Simulation summary

Calculations on cubic perovskite rubidium cadmium chloride (constrained to the CsCdCl3 lattice) with PBEsol+D3 yield a computed Eg of 1.74 eV. With PBE, we obtain for GaInS3 [R-3] a Voigt–Reuss–Hill shear modulus of 24.87 GPa, a Hill-averaged Young's modulus of 67.26 GPa, a second-order elastic constant C11 of 122.8 GPa, a second-order elastic constant C12 of 68.89 GPa and a second-order elastic constant C13 of 44.93 GPa. Calculations on Al2Ga2NP3 [R3m] (at 1.5 GPa) with PBEsol yield a ΔV/V of -1.538 %. Calculations on ScTaO4 [P-4m2] with LAK yield a computed minimum vertical band gap of 3.515 eV. Calculations on Eu2Ni6P4Pt [Pmn2_1] with PBE+U yield a magnetic moment of 1.08 μ_B/atom. Calculations on AlMo6Si [Pm-3] with PBE yield a formation energy per atom of -0.28 eV/atom. With PBE, we obtain for GeNi3PtSi3 [Pm] (remark: doubtful: it includes the strain energy of another functional's geometry) a formation energy per atom of -0.45 eV/atom. With PET-OMat-S (machine-learned potential), we obtain for AlMnMo [I4mm] a Voigt–Reuss–Hill shear modulus of 102.9 GPa, a Hill-averaged Young's modulus of 262.0 GPa, a second-order elastic constant C11 of 321.6 GPa, a second-order elastic constant C12 of 136.7 GPa, a second-order elastic constant C13 of 137.2 GPa and a second-order elastic constant C33 of 273.2 GPa. With PET-MAD-S 1.6 (machine-learned potential), we obtain for O4TiW [I-4m2] (-1% equibiaxial strain in (001)) (remark: without LO-TO splitting) a highest optical phonon frequency at Γ of 665 cm-1. With r2SCAN, we obtain for Cd4Cr6O13 [I-43m] a magnetic moment of 0.78 μ_B/atom. Calculations on neodymium monoselenide (NdSe) [Fm-3m] (constrained to the NdTe lattice) with r2SCAN (remark: doubtful) yield a near-Fermi-level density of states (DOS, window half-width ≈ 0.2 eV) of 6.767 states/eV per atom. Calculations on GeO4Sn [Pmmm] with PBEsol yield a computed minimum vertical band gap of 0.684 eV. Calculations on AlGa2N3 [Imm2] with LDA yield a computed minimum vertical band gap of 2.494 eV. Experiment gives AlGa2N3 (alloy, P63mc) a band gap of 4.09 eV (film, photoluminescence peak). Calculations on Cs4SnS4 [P-43m] with PET-OMat-S (machine-learned potential) yield a compression modulus of 11 GPa. Calculations on L10 MnNi [P4/mmm] (at 12 GPa) with PET-OMat-S (machine-learned potential) yield a cell volume per atom of 10.3 Å^3/atom. As measured, MnNi (P4/mmm) at ambient pressure has a volume of 11.89 Å³/atom (diffraction). With PBE, we obtain for O8P2Zn3 [C2/c] (uniaxial strain ε = +1.6% along [010]) a length of lattice vector a of 8.299 Å, a lattice constant b of 5.754 Å, a c of 15.49 Å, a density of 3.578 g/cm^3, an average distance from each atom to its closest neighbor of 1.637 Å and a d_min(Zn–first shell) of 1.921 Å. When O8P2Zn3 (C2/c) is measured, a = 8.14, b = 5.63, c = 15.04 Å (on the paper's own axes). When unstrained O8P2Zn3 (monoclinic, C2/c) is measured, the density is 3.83 g/cm³.